LuTiGe (P4/nmm): theory against experiment

Lattice constant c
- calculated, r²SCAN: 7.466 Å
- calculated, PBEsol: 7.42 Å
- lab: 7.446 Å (powder X-ray diffraction)

Lattice constant a
- calculated, PBEsol: 3.953 Å
- calculated, r²SCAN: 3.991 Å
- lab: 3.973 Å (powder X-ray diffraction)
- lab: 3.992 Å (powder X-ray diffraction)